First-principles data

* BiFeO3 [P4mm]: PBEsol+SOC largest on-site spin moment 3.673 Bohr magnetons, highest atom-resolved orbital moment mL in absolute value 0.023 Bohr magnetons; vs measured: BiFeO3 (rhombohedrally distorted perovskite, R3c): ordered moment 4.11 μB (single crystal, for Fe)
* In1 Ni4 [Imma]: PBEsol+DMFT largest local d moment surviving at long times in the paramagnet 0.225 Bohr magnetons, largest instantaneous d-shell magnetic moment 1.014 Bohr magnetons, quasiparticle mass renormalisation 1.962